Simulation summary

With LDA+U, we obtain for rubidium manganese tribromide (P63/mmc) (ferromagnetically ordered) a net spin moment of 1.0 μB/atom.
Calculations on Mn6NiAlC2 (P4/mmm) with r2SCAN meta-GGA yield a net spin moment of 1.9 μB/atom.
With DFT (PBEsol), we obtain for sigma-dinickel diphosphate ((001)-plane biaxial strain: -1%) (remark: not the ground state) a net spin moment of 0.4 μB/atom.
With DFT (PBEsol), we obtain for InMnO3 (P63/mmc) (alternating spin-up and spin-down (0001) planes) a net spin moment of 0.0 μB/atom.
Calculations on CrCoTe2 (P-3m1) with DFT (PBEsol) yield a net spin moment of 1.2 μB/atom.
Calculations on Mn2Fe5Pt (Amm2) (with the lattice vectors of Mn2Fe5Ni) with DFT (PBE) yield a net spin moment of 1.7 μB/atom.
Calculations on vanadium(IV) selenide (P-3m1) with DFT (PBE) yield a net spin moment of 0.2 μB/atom.
As measured, Ni3Ga (Pm-3m) has a saturation moment per atom of 0.029 μB (doped with 0.1 at.% Fe; printed per Fe atom, magnetization). Calculations on Ni3Ga (Pm-3m) with r2SCAN meta-GGA yield a net spin moment of 0.2 μB/atom.
With PBE+U, we obtain for Pb2VO4 (P42/mbc) a net spin moment of 0.1 μB/atom.
Experiment gives unstrained MnFe2Si (Fm-3m) a saturation moment per atom of 0.575 μB (saturation magnetization). With DFT (PBE), we obtain for MnFe2Si (R-3m) ((11-20)-plane biaxial strain: -3%) (remark: doubtful) a net spin moment of 0.0 μB/atom.
When unstrained CoFe (CuZn type, Pm-3m) is measured, the saturation moment per atom is 2.35 μB (0 K, ordered state). With DFT (PBE), we obtain for CoFe (Cmmm) (-1% uniaxial strain along [001]) a net spin moment of 2.1 μB/atom.
With DFT (PBE), we obtain for Ti2NbVO8 (Cmm2) a net spin moment of 0.2 μB/atom.
Calculations on Rb4FeSbCl12 (P4/mmm) with DFT-LDA yield a net spin moment of 0.3 μB/atom.
With DFT-LDA, we obtain for CrTiCN (P4/mmm) (-3% uniaxial strain along [100]) (remark: not the ground state; doubtful) a net spin moment of 0.3 μB/atom.
With DFT-LDA, we obtain for PdNi (R-3m) (starting prototype: CuPt) a net spin moment of 0.5 μB/atom.
With HSE06 hybrid DFT, we obtain for WHf2VO8 (Pm) (with the lattice vectors of WTi2VO8) a net spin moment of 0.2 μB/atom.
With DFT (PBEsol), we obtain for W3MnCo4P4 (Pm) (-0.8% biaxial strain in the (010) plane) a net spin moment of 0.2 μB/atom.
Calculations on Ti2CrN3 (P-3m1) with AM05 yield a net spin moment of 0.3 μB/atom.
With HSE06 hybrid DFT, we obtain for EuGaO3 (C2/m) (uniaxial strain ε = +0.8% along [100]) a net spin moment of 1.2 μB/atom.
With PBE+U, we obtain for Rb2CuFeF6 (I4/mmm) a net spin moment of 0.0 μB/atom.
With DFT-LDA, we obtain for Ru3Ir2Co (C2/m) ((100)-plane biaxial strain: -1%) a net spin moment of 0.0 μB/atom.
With DFT (PBEsol), we obtain for Li2MnO2 (P-3m1) a net spin moment of 1.0 μB/atom.
With DFT (PBE), we obtain for Mo3Fe3AlGe (Pm) ((010)-plane biaxial strain: +0.8%) a net spin moment of 0.8 μB/atom.
Calculations on KCr3O8 (C2/m) (uniaxial strain ε = -2% along [001]) with DFT (PBEsol) yield a net spin moment of 0.2 μB/atom.
Calculations on WNb2VO8 (Pm) (uniaxial strain ε = -1.5% along [100]) with DFT (PBEsol) (remark: doubtful) yield a net spin moment of 0.1 μB/atom.
With DFT (PBE), we obtain for La2ScTiO6 (P4/mmm) (at 8 gigapascals) (remark: doubtful) a net spin moment of 0.0 μB/atom.
When FePt (P4/mmm) at ambient pressure is measured, the net moment is 1.7 μB/atom. With WC, we obtain for L10 iron platinum (at 5 gigapascals) a net spin moment of 1.6 μB/atom.
Calculations on NiVP2O8 (P21/m) with r2SCAN meta-GGA yield a net spin moment of 0.1 μB/atom.
Calculations on KMnCu2F7 (C2/m) with r2SCAN meta-GGA yield a net spin moment of 0.6 μB/atom.
Calculations on Cr2SbTe (P-6m2) (-2.4% biaxial strain in the (0001) plane) with r2SCAN meta-GGA yield a net spin moment of 1.8 μB/atom.
When Ni (Fm-3m) is measured, the saturation moment per atom is 0.606 μB (at absolute zero). Calculations on fcc nickel with DFT (PBE) yield a net spin moment of 0.6 μB/atom.
Calculations on CsFeS2 (Immm) with r2SCAN meta-GGA yield a net spin moment of 0.0 μB/atom.